compound  symmetry  system  method  remark  result  observed
TiVO₄  #7  -3% equibiaxial strain in (010)  GGA-PBEsol  -  DOS near E_F (about ±0.4 eV) 0.416 states/eV per atom; largest single-site spin moment (m_max) 0.875 μB; E(ε) − E(0) 14.94 meV/atom; mean in-plane stress (negative in compression) -7.863 GPa  -
CrSi  #194  ferromagnetically ordered  r²SCAN  -  DOS near E_F (about ±0.4 eV) 0.503 states/eV per atom; spin polarization ratio near the Fermi energy 32.42 %; largest single-site spin moment (m_max) 2.354 μB  -
Nb₂MoN₃  #187  +3% [11̄00] uniaxial strain, lateral dimensions fixed  GGA-PBE  -  DOS near E_F (about ±0.4 eV) 0.390 states/eV per atom  -
W₃NbS₇Se  #156  -1% equibiaxial strain in (0001)  PBE+D3(BJ)  -  DOS near E_F (about ±0.4 eV) 0.191 states/eV per atom; E(ε) − E(0) 3.342 meV/atom; mean in-plane stress (negative in compression) -2.865 GPa  -
VCo₂NiSi₂  #31  at 6 GPa  GGA-PBE  -  DOS near E_F (about ±0.4 eV) 0.959 states/eV per atom  -
Ag₁₁CuSn₄  #42  +1.5% equibiaxial strain in (010)  GGA-PBEsol  -  DOS near E_F (about ±0.4 eV) 0.255 states/eV per atom  -
MnPtAs  #216  spin polarisation off  MS2  doubtful  DOS near E_F (about ±0.4 eV) 0.915 states/eV per atom  -
Zr2Ti2Hf3Si5  C2  -  GGA-PBE  -  DOS near E_F (about ±0.4 eV) 0.698 states/eV per atom  -
ZrMn₄Al₈  #139  at 8 GPa  vdW-DF-cx  -  DOS near E_F (about ±0.4 eV) 0.608 states/eV per atom  -
NaVO₂  #12  -  GGA-PBE  -  DOS near E_F (about ±0.4 eV) 0.537 states/eV per atom; largest single-site spin moment (m_max) 1.265 μB  ordered moment 0.98 μB (powder, for V)
Nb₄S₇Se  #8  -  GGA-PBE  doubtful  DOS near E_F (about ±0.4 eV) 0.669 states/eV per atom  -
Ti3Ta3Al2C4  P3m1  -0.5% biaxial strain in the (10-10) plane  GGA-PBE  -  DOS near E_F (about ±0.4 eV) 0.314 states/eV per atom; E(ε) − E(0) 0.985 meV/atom; mean in-plane stress (negative in compression) -2.053 GPa  -
Mo₃ReS₈  #187  -  rev-vdW-DF2  -  DOS near E_F (about ±0.4 eV) 0.267 states/eV per atom  -
B2NSb  Amm2  -  DFT-LDA  -  DOS near E_F (about ±0.4 eV) 0.225 states/eV per atom  -
Si₃C₂Ge  #8  at 9 GPa  r²SCAN  -  DOS near E_F (about ±0.4 eV) 0.162 states/eV per atom  -
NbMo₃S₈  #25  -2.4% equibiaxial strain in (010)  PBE+D3(BJ)  -  DOS near E_F (about ±0.4 eV) 0.254 states/eV per atom; E(ε) − E(0) 18.36 meV/atom; mean in-plane stress (negative in compression) -7.046 GPa  -
PtS₂  #205  -  WC  -  DOS near E_F (about ±0.4 eV) 0.636 states/eV per atom  -
TaSiC₂  #156  +2% equibiaxial strain in (0001)  r²SCAN  -  DOS near E_F (about ±0.4 eV) 0.261 states/eV per atom  -
W₂Mo₂GeSi₇  #99  -1.2% equibiaxial strain in (001)  GGA-PBE  -  DOS near E_F (about ±0.4 eV) 0.148 states/eV per atom; E(ε) − E(0) 6.112 meV/atom; mean in-plane stress (negative in compression) -5.858 GPa  -
Au4In7Bi  Amm2  +2.4% biaxial strain in the (100) plane  RPBE  -  DOS near E_F (about ±0.4 eV) 0.383 states/eV per atom; mean in-plane stress (negative in compression) 1.325 GPa  -
Mg10ZnPb  P-62m  +1.5% biaxial strain in the (0001) plane  GGA-PBEsol  -  DOS near E_F (about ±0.4 eV) 0.385 states/eV per atom; E(ε) − E(0) 1.690 meV/atom; mean in-plane stress (negative in compression) 1.018 GPa  -
Sc₂TeSe  #156  +1.6% equibiaxial strain in (0001)  rVV10  doubtful: the average over energy may be far from the value at the Fermi level itself, and can even change the other way  DOS near E_F (about ±0.4 eV) 0.611 states/eV per atom  -
Nb2ZrMoO8  Pmm2  +3% uniaxial strain along [010], other dimensions held  GGA-PBEsol  -  DOS near E_F (about ±0.4 eV) 0.804 states/eV per atom; σ (uniaxial, tension positive) 11.33 GPa  -
TaNbGe₄  #3  -  SCAN  -  DOS near E_F (about ±0.4 eV) 0.319 states/eV per atom  -